Ni2AgAuSe8 (C2/m); r2SCAN meta-GGA; DOS within ~0.4 eV of E_F: 0.450 states/eV per atom
HfZrIn6 (P4/mmm); vdW-DF-cx; DOS within ~0.4 eV of E_F: 0.322 states/eV per atom
Pd2Pt3Co2 (C2/m, No. 12), no spin; DFT (PBEsol); DOS within ~0.4 eV of E_F: 1.956 states/eV per atom
MnCo3Ga2 (P-3m1), at 1.5 GPa; OFR2; DOS within ~0.4 eV of E_F: 0.625 states/eV per atom; electron spin polarization in an energy window around E_F: 32.71 %; largest on-site spin moment: 2.969 Bohr magnetons
Au7AgPdSn3 (Imm2); LAK; DOS within ~0.4 eV of E_F: 0.266 states/eV per atom
TiRhCoTl (I-4m2); OFR2; DOS within ~0.4 eV of E_F: 0.445 states/eV per atom; largest on-site spin moment: 1.307 Bohr magnetons
Pt5Cr (Pm, No. 6); HSEsol; DOS within ~0.4 eV of E_F: 0.717 states/eV per atom; electron spin polarization in an energy window around E_F: -1.36 %; largest on-site spin moment: 3.291 Bohr magnetons
NiFeRh2Zr8 (P42_12, No. 90), -1.5% biaxial strain in the (001) plane; DFT (PBEsol); DOS within ~0.4 eV of E_F: 1.157 states/eV per atom; strain energy per atom: 5.856 meV atom⁻¹; average in-plane stress (σ_xx + σ_yy)/2 (tensile > 0): -3.687 GPa
Lu3TiO (P4/mmm), on the lattice of Gd3TiO; DFT (PBEsol) (remark: doubtful); DOS within ~0.4 eV of E_F: 1.163 states/eV per atom; largest on-site spin moment: 1.248 Bohr magnetons
GeFe2O4 (Fd-3m), -3% biaxial strain in the (111) plane, other dimensions held; r2SCAN meta-GGA; DOS within ~0.4 eV of E_F: 0.337 states/eV per atom; electron spin polarization in an energy window around E_F: -99.47 %; largest on-site spin moment: 3.646 Bohr magnetons; strain energy per atom: 22.33 meV atom⁻¹; average in-plane stress (σ_xx + σ_yy)/2 (tensile > 0): -12.76 GPa; vs experiment: GeFe2O4 (Fd-3m): ordered moment 3 μB (for Fe, give or take 0.1, in a non-coplanar order with six propagation vectors, by neutron diffraction, on a single crystal)
AuAgV4S8 (Cm, No. 8); rev-vdW-DF2; DOS within ~0.4 eV of E_F: 0.597 states/eV per atom
CoU2S5 (C2/c, No. 15), +4.5% biaxial strain in the (001) plane; PBEsol+SOC; DOS within ~0.4 eV of E_F: 1.400 states/eV per atom; largest on-site spin moment: 1.367 Bohr magnetons; magnitude of the largest atomic orbital magnetic moment: 1.680 Bohr magnetons
NbTiCr2N4 (P2/m, No. 10), spins up-up-down; BEEF-vdW; DOS within ~0.4 eV of E_F: 0.459 states/eV per atom; electron spin polarization in an energy window around E_F: -7.85 %; largest on-site spin moment: 2.132 Bohr magnetons; energy relative to the ferromagnetically initialized state: 42.90 meV per Cr atom
Mg2Si (Pnma); BEEF-vdW; DOS within ~0.4 eV of E_F: 0.213 states/eV per atom
CoPdAu2In (P3m1), -1% uniaxial strain along [0001]; DFT (PBEsol); DOS within ~0.4 eV of E_F: 0.937 states/eV per atom; largest on-site spin moment: 1.876 Bohr magnetons; strain energy per atom: 0.990 meV atom⁻¹; σ (uniaxial, tension positive): -1.775 GPa
Y6AsP4Bi (C2/m, No. 12), -0.8% uniaxial strain along [001]; DFT-LDA; DOS within ~0.4 eV of E_F: 0.160 states/eV per atom